Simulation summary

PdCs2Se2 (#11); r2SCAN+rVV10; volume: 35.8 Å³ per atom
CaScMg7Sn (P4/mmm); r2SCAN; volume: 24.3 Å³ per atom
Hg7ZrMg8 (#25); r2SCAN; volume: 20.6 Å³ per atom
BiMgCa (#139); r2SCAN+rVV10; volume: 27.9 Å³ per atom
ordered Mg0.5Zn0.5O (#123); r2SCAN; volume: 9.5 Å³ per atom
Te16O33 (P1); r2SCAN+rVV10; volume: 15.0 Å³ per atom
Th2Bi (I4/mmm); r2SCAN+rVV10; volume: 31.6 Å³ per atom
ScZr4N (C2/c); r2SCAN; volume: 20.4 Å³ per atom
Cs2La4Te5 (P-3m1); r2SCAN+rVV10; volume: 42.1 Å³ per atom
InPb5Cs6Br18 (#2); r2SCAN+rVV10; volume: 38.9 Å³ per atom
Zr9Hf3O23 (#1); r2SCAN; volume: 12.0 Å³ per atom
PbO (#39); r2SCAN+rVV10; volume: 19.1 Å³ per atom [measured: PbO (P4/nmm): volume 19.65 Å³/atom (30 K, diffraction)]
Ru2Ni8PrLa (#21); r2SCAN; volume: 14.8 Å³ per atom
IrCoN4I3 (#65); r2SCAN; volume: 44.7 Å³ per atom
W4Pt2C3 (P63/mmc); r2SCAN; volume: 12.2 Å³ per atom
AuNb2TaC2S (#160); r2SCAN; volume: 14.1 Å³ per atom
ordered MnGe0.75Si0.25 (#146); r2SCAN; volume: 13.2 Å³ per atom
GdLi2SiN3 (#12); r2SCAN; volume: 11.5 Å³ per atom
La3NTe3 (#2); r2SCAN+rVV10; volume: 31.2 Å³ per atom
Mn2NiCuS4 (#121); r2SCAN; volume: 18.9 Å³ per atom
Pd4P5S3 (#4); r2SCAN; volume: 17.6 Å³ per atom
SnPtRb2Se4 (#140); r2SCAN+rVV10; volume: 29.0 Å³ per atom
SnBeZnSiN4 (#7); r2SCAN; volume: 10.6 Å³ per atom
W15Ge (#221); r2SCAN; volume: 15.8 Å³ per atom
1T-VS2 (P-3m1); r2SCAN; volume: 18.5 Å³ per atom
V12O29 (P1); r2SCAN; volume: 11.7 Å³ per atom
Co7CaSi3 (#129); r2SCAN; volume: 12.8 Å³ per atom
InAg47S24 (#10); r2SCANh; volume: 20.7 Å³ per atom
Pt3Ni5 (#166); r2SCAN; volume: 12.6 Å³ per atom
Al2Ru2Si (#139); r2SCAN; volume: 13.1 Å³ per atom
Zn2Ir2Ni6Sr5NaSi2 (#164); r2SCAN+rVV10; volume: 22.5 Å³ per atom
AlPt9 (#189); r2SCAN; volume: 15.1 Å³ per atom